DFT results

Within PBEsol, Ge₃Sn₈C (space group P3m1, #156) is found to have a mean atomic volume of 28.5 A^3/atom. Within PET-OMAD-S (machine-learned potential), La4IrSeS2 (space group P2/m) is found to have a compression modulus of 82 GPa. Within PBEsol, corundum-type V2O3 (space group R-3c) (at 3 GPa) is found to have a calculated band-gap energy of 0.00 eV. As measured, V2O3 (phase not stated) at ambient pressure has a band gap of 0.66 eV (70 K). Within HSE06+D3(BJ), In₂Se₅ (space group Cc, #9) is found to have a calculated band-gap energy of 1.93 eV. Within MACE-MPA-0+D3(BJ) (machine-learned potential), In₂Se₃S₂ (space group Cm, #8) is found to have a mean atomic volume of 25.6 A^3/atom. Within r2SCAN, NbCrTi₄Si₂C₈ (space group Pm, #6) is found to have a formation energy per atom of -0.15 eV per atom. Within rev-vdW-DF2, Ge₃SeS₅ (space group R3, #146) is found to have a mean atomic volume of 20.3 A^3/atom. Within HSE06, In₂PbC (space group P6₃/mmc, #194) (on the lattice of In2SnC) is found to have a compression modulus of 86 GPa. Within PBEsol, GaAl₄N₂As₃ (space group I4̄m2, #119) (at 12 GPa) is found to have a mean atomic volume of 15.1 A^3/atom. C8H7Cl4N2O2 (space group P21/m) was studied in r²SCAN+D3(BJ), where its mean atomic volume equals 11.6 A^3/atom. Measurements on it find a volume of 11.99 Å³/atom (100 K, diffraction). Within optPBE-vdW, Mg₂AlO₄ (space group I4/mmm, #139) is found to have a mean atomic volume of 10.2 A^3/atom. MoReS₄ (space group Pmmn, #59) was studied in r²SCAN+D3(BJ), where its cell parameter a equals 3.143 angstrom, its cell parameter along the b axis equals 12.29 angstrom, its unit-cell parameter c equals 5.509 angstrom, its ρ_calc equals 6.408 g/cm^3 and its nearest-neighbor distance averaged over all atoms equals 2.379 angstrom. HfPo (space group P6₃/mmc, #194) was studied in r2SCAN, where its density of states within about 0.2 eV of the Fermi energy equals 0.293 states/eV per atom, its ⟨v_F⟩ equals 2.362 10⁵ m/s, its VRH shear modulus G equals 57.47 GPa, its VRH Young's modulus equals 141.1 GPa, its elastic constant C11 equals 145.4 GPa and its elastic constant C12 equals 43.34 GPa. Na₂LiWO₃Br₃ (space group R3, #146) was studied in HSE06, where its formation energy per atom equals -1.73 eV per atom. Within LDA, C₆H₄F₄Br₂Bi₂ (space group P1̄, #2) (remark: doubtful) is found to have an electron effective mass m* of 1.32 m_e. Within HSE06, BiInSb₂Te₆ (space group C2, #5) (C2 order with 58% unlike pairs) is found to have a density of states within about 0.4 eV of the Fermi energy of 0.357 states/eV per atom.